DFT-r2SCAN gives MnCoCuGe2 (space group Pmma) a volume of 13.5 A^3/atom.
r2SCAN+rVV10 predicts that Sr2ScRuO6 (space group C2/m) has a volume of 12.5 A^3/atom.
DFT-HSE06 gives Sr2BeP2 (space group Cmc21) a volume of 24.7 A^3/atom.
r2SCAN+rVV10 predicts that Cd12Zn3PdTe16 (space group I-42m) has a volume of 32.7 A^3/atom.
DFT-r2SCAN predicts that Mg2IrAl (space group F-43m) has a volume of 15.6 A^3/atom.
DFT-r2SCAN predicts that Y3CBi (space group Cmmm) has a volume of 24.3 A^3/atom.
DFT-r2SCAN gives ZnInAsTe (space group R3m) a volume of 28.6 A^3/atom.
r2SCAN+rVV10 gives Ag12HgS6 (space group R-3) a volume of 20.1 A^3/atom.
DFT-r2SCAN predicts that Y2InN (space group P63/mmc) has a volume of 21.2 A^3/atom.
r2SCAN+rVV10 predicts that Hf2N (space group P-3m1) has a volume of 15.4 A^3/atom.
DFT-r2SCAN predicts that Cd2Sn2Sb3As (space group C2) has a volume of 33.2 A^3/atom.
DFT-r2SCAN gives half-Heusler CePtBi a volume of 27.0 A^3/atom.
DFT-r2SCAN predicts that NaCaRhH6 (space group F-43m) has a volume of 10.2 A^3/atom.
DFT-r2SCAN predicts that KLaPdO3 (space group C2/m) has a volume of 16.0 A^3/atom. Experiment gives it a volume of 15.97 Å³/atom (294 K, diffraction).
DFT-r2SCAN gives TiSi29N40 (space group Pm) a volume of 10.5 A^3/atom.
r2SCAN+rVV10 gives ZrTiTe3 (space group P21/m) a volume of 26.7 A^3/atom.